## SrC2-II, uniaxial strain ε = -2% along [001]
DFT (LDA) results
hole mass (harmonic mean over directions): 3.217 m_e

## Al3As2Sb (P3m1), biaxial ε∥ = +1.5%, (10-10) plane
r²SCAN+rVV10 results
hole mass (harmonic mean over directions): 0.249 m_e
energy relative to the unstrained cell: 4.759 meV/atom
mean in-plane stress, positive in tension: 2.040 GPa

## In3GaTe4, sheet, +3% biaxial strain in its plane
DFT (LDA) results
remark: doubtful
hole mass (harmonic mean over directions): 1.263 m_e

## ilmenite-type MnNiO3, uniaxial strain ε = +4.5% along [1-100]
DFT (r2SCAN) results
remark: not the ground state; doubtful
hole mass (harmonic mean over directions): 1.792 m_e

## Mo2SSe3 (Pmn2_1), biaxial ε∥ = -0.8%, (001) plane
GFN1-xTB (tight binding) results
remark: doubtful: it relaxed to a cell whose proportions differ from the given one's by over 8%
hole mass (harmonic mean over directions): 1.457 m_e
energy relative to the unstrained cell: 1.264 meV/atom
mean in-plane stress, positive in tension: -1.318 GPa

## Li6F5Br (P2/m)
DFT-PBE results
remark: doubtful
hole mass (harmonic mean over directions): 0.574 m_e

## Li4GeCO6 (C2), at 8 GPa
mBJ results
hole mass (harmonic mean over directions): 2.078 m_e

## BaPbZr2O6 (Amm2)
DFT-PBE results
remark: doubtful
hole mass (harmonic mean over directions): 1.665 m_e

## BaCaZr2O6 (Amm2)
DFT-PBE results
remark: doubtful
hole mass (harmonic mean over directions): 1.849 m_e

## Ga4TeSe2S (P3m1), P3m1 order with 25% unlike pairs
PBE+D3(BJ) results
hole mass (harmonic mean over directions): 0.273 m_e
energy relative to the P3m1 order with 0% unlike pairs: 0.673 meV/atom

## BaSrHf2O6 (R3m)
DFT-PBE results
remark: doubtful
hole mass (harmonic mean over directions): 1.184 m_e

## 2H-WSe2, biaxial ε∥ = +0.5%, (0001) plane
PBE+D3(BJ) results
hole mass (harmonic mean over directions): 0.806 m_e
energy relative to the unstrained cell: 0.667 meV/atom
mean in-plane stress, positive in tension: 1.145 GPa
experiment: WSe2 (1H monolayer, P63/mmc): hole mass = 0.42 m_e (monolayer, doped, scanning SET compressibility)

## InGa2AlO6 (R3), biaxial ε∥ = -3%, (0001) plane
DFT-PBEsol results
remark: doubtful
hole mass (harmonic mean over directions): 2.574 m_e

## rutile GeO2, biaxial ε∥ = +1%, (100) plane
DFT-PBEsol results
hole mass (harmonic mean over directions): 1.359 m_e
energy relative to the unstrained cell: 2.212 meV/atom
mean in-plane stress, positive in tension: 3.822 GPa

## Si3GeO8 (C2), +3.38% [010]/[001] shear strain
WC results
hole mass (harmonic mean over directions): 2.499 m_e

## SrSnSe2 (Fd-3m)
DFT-PBE results
hole mass (harmonic mean over directions): 0.670 m_e
energy relative to the R-3m order: -0.050 meV/atom